Computed values

Ir2NiAg2Cu7 in Pmm2 by MACE-MPA-0 (machine-learned potential) => V/N 13.4 Å³/atom
VWO5 in I4mm by SevenNet-l3i5 (machine-learned potential) => V/N 17.6 Å³/atom
NiZrSi₂ in Pmn2₁, +0.5% biaxial strain in the (001) plane by MACE-MPA-0 (machine-learned potential) => V/N 14.3 Å³/atom
rocksalt tantalum carbide by DFT (PBEsol) => V/N 10.9 Å³/atom; vs lab value: volume 11.04 Å³/atom (diffraction)
HfZrTi2O8 in Pm by SevenNet-l3i5 (machine-learned potential) => V/N 11.2 Å³/atom
ordered W₀.₅Mo₀.₅Se₂ in P6̄m2, -1.6% biaxial strain in the (0001) plane by GFN1-xTB (tight binding) => V/N 18.8 Å³/atom
LaInScAlO6 in I-4 by SevenNet-l3i5 (machine-learned potential) => V/N 11.8 Å³/atom
CoFeB₂ in Pmc2₁, +1.6% uniaxial strain along [001] by MACE-MPA-0 (machine-learned potential) => V/N 7.8 Å³/atom
rutile hafnium oxide by DFT (PBE) => V/N 12.7 Å³/atom; vs lab value: HfO2 (P21/c): volume 11.53 Å³/atom (diffraction)
TaVO5 in Cmcm by MACE-MPA-0 (machine-learned potential) => V/N 16.9 Å³/atom; vs lab value: TaVO5 (Pnma): volume 16.19 Å³/atom (diffraction)
Mo2SSeTe2 in P3m1, -1% biaxial strain in the (0001) plane by r²SCAN+rVV10 => V/N 22.0 Å³/atom
β-silicon nitride in P6₃/m, +3% biaxial strain in the (11-20) plane by PET-OMAD-S+D3(BJ) (machine-learned potential) => V/N 10.7 Å³/atom; vs lab value: unstrained Si3N4 (P63/m): volume 10.42 Å³/atom (diffraction)
Zn5S3SeTe in R3m, -2.4% biaxial strain in the (0001) plane by Stillinger-Weber (force field) => V/N 21.9 Å³/atom
CoPtMn₂ in C2/m, at 7.5 GPa by DFT (PBEsol) => V/N 11.2 Å³/atom
β-MgPd₃ by MACE-MPA-0 (machine-learned potential) => V/N 15.9 Å³/atom
scandium antimonide in P6₃/mmc by DFT (PBEsol) => V/N 30.3 Å³/atom; vs lab value: ScSb (Fm-3m): volume 25.14 Å³/atom (diffraction)
NaCl-type aluminum arsenide by DFT (PBE) => V/N 18.7 Å³/atom; vs lab value: AlAs (F-43m): volume 22.67 Å³/atom (diffraction)
SiGeN2O in P21, +1% biaxial strain in the (100) plane by DFT (PBEsol) => V/N 13.1 Å³/atom
PdAuSn8 in C222 by PET-OMat-S (machine-learned potential) => V/N 25.7 Å³/atom
MgZnNBr in R3m, at 1.5 GPa by RPBE+D3 => V/N 15.2 Å³/atom
ordered Sn₀.₂₅Si₀.₇₅ in P3 by DFT (PBE) => V/N 23.8 Å³/atom
magnesium oxide in P4₂/mnm by PET-OMat-S (machine-learned potential) => V/N 12.8 Å³/atom; vs lab value: MgO (Fm-3m): volume 9.35 Å³/atom (300 K, diffraction)
aluminum antimonide in Cmcm, -1.5% uniaxial strain along [010] by PET-OMat-S (machine-learned potential) => V/N 24.3 Å³/atom; vs lab value: unstrained AlSb (F-43m): volume 28.86 Å³/atom (diffraction)
Al₂LuLaO₆ in R32 by optB88-vdW => V/N 10.8 Å³/atom